| Crystal | Symmetry | System | Method | Remark | Result | experiment |
|---|---|---|---|---|---|---|
| BaCdCr₄O₈ | Imm2 | - | PBE+U | - | net magnetization 0.86 Bohr magnetons per atom | - |
| Fe₂PtNi | Pmmm | under biaxial strain of +1.5% in the (010) plane | LDA | - | net magnetization 1.60 Bohr magnetons per atom | - |
| zinc blende GaN | - | uniaxially strained by +2.4% along [001], zero transverse strain | Tersoff (force field) | without LO-TO splitting | highest optical phonon frequency at Γ 761 1/cm | unstrained GaN (F-43m): highest zone-centre phonon = 552 cm⁻¹ |
| Cs2HgF4 | I4/mmm | +1.5% biaxial strain in the (001) plane | LDA | - | strain energy per atom 1.666 meV atom⁻¹; half-trace of the in-plane stress tensor (compression negative) 0.812 GPa | - |
| NbMoN₂ | R3̄m | - | AM05 | - | electronic density of states near the Fermi level (within about 0.2 eV) 0.667 states/eV per atom; mean Fermi velocity ⟨vF⟩ 5.463 10⁵ m/s | - |
| NiAs-type NiBi | - | - | PBE | - | basal-plane ρλ 8.273 10⁻¹⁶ Ω m²; ρ0 × λ (∥ c) 11.09 10⁻¹⁶ Ω m² | - |
| cubic CaF₂ | - | - | r2SCAN | - | calculated bandgap 8.10 eV | band gap = 12.0 eV |
| ZrNbO₄ | P4/mmm | uniaxial [001] strain of +2.4% | PBE | - | unit cell dimension a 3.571 Å; c lattice constant 5.149 Å; ρ_calc 6.275 g/cm³; average nearest-neighbour interatomic distance 2.191 Å; shortest O–neighbor distance in the first coordination shell 2.187 Å; distance from O to its farthest first-shell neighbor 2.625 Å | - |
| SnGe₃Se₃Te | Pm | shear strain of +3.6% between the [100] and [010] directions | rev-vdW-DF2 | - | average nearest-neighbour interatomic distance 2.631 Å; shortest Te–neighbor distance in the first coordination shell 2.787 Å; distance from Te to its farthest first-shell neighbor 3.374 Å | - |
| Ga2NP | P3m1 | -3% biaxial strain in the (0001) plane | r2SCAN+rVV10 | - | D(EF) 0.103 states/eV per atom | - |
| BSbO4 | I41/amd | - | LDA | - | reciprocal of the direction-averaged inverse hole effective mass 1.755 m_e; polycrystalline shear modulus in the Voigt-Reuss-Hill approximation 115.0 GPa; Hill Young's modulus EH 294.7 GPa; C11 437.3 GPa; C12 5.07 GPa | - |
| MnFeNi₆ | P4/mmm | - | PET-OMat-S (machine-learned potential) | - | C44 134.3 GPa; Poisson's ratio (Hill) 0.268; longitudinal sound velocity vl (polycrystalline) 5.844 km s⁻¹; transverse wave speed cT in a polycrystalline solid 3.289 km s⁻¹; elastic-constant Debye temperature TD 487.7 K | - |
| W3VS8 | Imm2 | +1% uniaxial strain along [100] | GFN1-xTB (tight binding) | - | electronic density of states near the Fermi level (within about 0.4 eV) 0.392 states/eV per atom; strain energy per atom 0.944 meV atom⁻¹; σ (uniaxial, tension positive) 1.616 GPa | - |
| rock-salt VC | Fm-3m | - | PET-OMAD-S (machine-learned potential) | - | longitudinal sound velocity vl (polycrystalline) 9.316 km s⁻¹; transverse wave speed cT in a polycrystalline solid 5.441 km s⁻¹; elastic-constant Debye temperature TD 872.9 K | - |
| coloradoite (HgTe) | - | - | LDA | - | polycrystalline shear modulus in the Voigt-Reuss-Hill approximation 15.40 GPa; Hill Young's modulus EH 41.71 GPa; C11 59.15 GPa; C12 41.95 GPa; C44 22.74 GPa; Poisson's ratio (Hill) 0.354 | shear modulus = 14.6 GPa (290 K, Hill average from single-crystal stiffnesses), Young's modulus = 39.4 GPa (290 K, Hill average from single-crystal stiffnesses), C11 = 54.8 GPa (zincblende, 290 K), C12 = 38.1 GPa (zincblende, 290 K), C44 = 21.1 GPa (zinc blende, 300 K), Poisson's ratio = 0.35 (290 K, Hill average from single-crystal stiffnesses) |
| ErMn₆Ag₆ | C2/m | - | PBE | - | V/N 16.8 Å³/atom | - |
| Ba₂HgB₂O₆ | R3̄m | at a pressure of 7.5 GPa | PBE | - | calculated direct gap Eg,dir 1.983 eV | - |
| GaBP₂ | P3̄m1 | - | LDA | - | electronic density of states near the Fermi level (within about 0.2 eV) 0.312 states/eV per atom | - |
| C | R3̄m | uniaxial [11̄00] strain of +1% | LDA | - | V/N 8.9 Å³/atom | unstrained C (Fd-3m): volume = 5.67 Å³/atom (diffraction) |
| C15 ZrW₂ | - | - | PBE | - | unit cell dimension a 7.649 Å; ρ_calc 13.62 g/cm³; average nearest-neighbour interatomic distance 2.860 Å; shortest W–neighbor distance in the first coordination shell 2.704 Å; distance from W to its farthest first-shell neighbor 2.704 Å | a = 7.63 Å (C15), density = 14.31 g/cm³ (Cu2Mg type) |
| CuHgMnO₄ | Cmcm | - | PBE+U | - | net magnetization 0.29 Bohr magnetons per atom | - |
| CrNbTe4 | - | sheet | LDA | - | calculated bandgap 0.00 eV | - |
| V2SeS | C2/m | -2.25% uniaxial strain along [010] | PBEsol | - | V/N 13.9 Å³/atom | - |
| rutile SnO2 | P42/mnm | - | AM05 | - | calculated bandgap 0.92 eV | band gap = 3.54 eV (tetragonal, 300 K) |
| In3Ga2AlN6 | P3m1 | +0.5% uniaxial strain along [0001] | revPBE+D3(BJ) | - | calculated direct gap Eg,dir 0.186 eV | - |
| Cs₂Sn₂Br₃I₃ | Pmmm | - | PBEsol | - | calculated bandgap 0.36 eV | Cs2Sn2Br3I3 (alloy, Pm-3m): band gap = 1.56 eV (diffuse reflectance) |
| Hf2WMoSi8 | Cmm2 | - | PET-OMAD-S (machine-learned potential) | - | V/N 14.6 Å³/atom | - |
| FeGeSi | Ima2 | spin polarization neglected | r2SCAN | doubtful | electronic density of states near the Fermi level (within about 0.4 eV) 0.781 states/eV per atom | - |
| Cd₃SnS₄ | R3̄m | same cell size and shape as Cd₃GeS₄ | PBE | - | electronic density of states near the Fermi level (within about 0.2 eV) 0.152 states/eV per atom | - |
| ScGaO₃ | C2/m | - | MACE-MPA-0 (machine-learned potential) | - | incompressibility 149 GPa | - |
| 211 MAX phase Zr₂AlC | - | - | PBEsol | - | formation energy -0.71 eV per atom | - |
| W₂S₃Se | Cm | - | vdW-DF-C09 | - | calculated direct gap Eg,dir 1.574 eV | - |